With r2SCAN, we obtain for Ca3Ga3TaSi2O14 (space group P321) a volume of 12.3 Å³ per atom. Experimentally, Ca3Ga3TaSi2O14 (P321) has a volume of 12.34 Å³/atom (293 K, diffraction).